First-principles data

Compound	Space group	System	Method	Remark	Result	observed
L11 PtPd	-	-	PBE	-	average volume per atom 15.4 A^3/atom	-
In2AsSb	C222	-1.5% uniaxial strain along [100], other dimensions held	LDA	-	average DOS within approximately ±0.2 eV of the Fermi level 0.386 states/eV per atom; energy difference ΔE with respect to the unstrained lattice 1.555 meV atom⁻¹; longitudinal stress in uniaxial tension (+) or compression (−) -1.471 GPa	-
ordered HfSi₀.₅Ge₀.₅	Pmmm, no. 47	with the lattice vectors of Ti₂SiGe	LDA	-	minimum optical phonon frequency ω_min at the Γ point (imaginary modes negative) 104.2 cm⁻¹	-
PbGe₇	I4̄2m, no. 121	-	GFN1-xTB (tight binding)	-	average DOS within approximately ±0.2 eV of the Fermi level 0.038 states/eV per atom; VRH shear modulus G 28.95 GPa; isotropic Young's modulus in the Voigt–Reuss–Hill (VRH) scheme 75.63 GPa; elastic stiffness constant C11 95.57 GPa; elastic stiffness constant C12 49.67 GPa; elastic stiffness constant C13 50.30 GPa	-
Ge₂N₂O	Imm2, no. 44	-	PBE+D3	-	average volume per atom 14.0 A^3/atom	Ge2N2O (Cmc21): volume = 13.68 Å³/atom (diffraction)
K₂CdF₂Cl₂	P4/mmm, no. 123	-	LDA	doubtful: it includes the strain energy of another functional's geometry	E_form -2.21 eV per atom	-
CdAs	Fm3̄m, no. 225	-	PBE	-	average volume per atom 22.7 A^3/atom	-
AuCu3In2	P-6m2	-	PBEsol	-	average volume per atom 16.1 A^3/atom	-
LiNbO3-type nickel(II) titanate	-	-	mBJ	doubtful	hole effective mass (harmonic mean over directions) 4.881 mₑ	-
ZrC (zirconium monocarbide)	P6₃/mmc, no. 194	10 GPa	r2SCAN	-	lattice constant a 3.323 Å; c-axis lattice parameter 5.238 Å; density ρ 6.846 g/cm³; average nearest-neighbor distance 2.323 Å; shortest Zr–neighbor distance in the first coordination shell 2.323 Å; longest Zr bond length in the first coordination shell 2.323 Å	ZrC (cubic face-centered, Fm-3m) at ambient pressure: density = 6.6 g/cm³
ordered Mg₀.₅Cd₀.₅Te	I4̄2d, no. 122	-	PBE	without LO-TO splitting	highest optical phonon frequency at Γ 247 cm⁻¹	-
ZrTi3Si3Ge	Pm	-1.2% biaxial strain in the (001) plane	r2SCAN+rVV10	-	average DOS within approximately ±0.2 eV of the Fermi level 0.277 states/eV per atom	-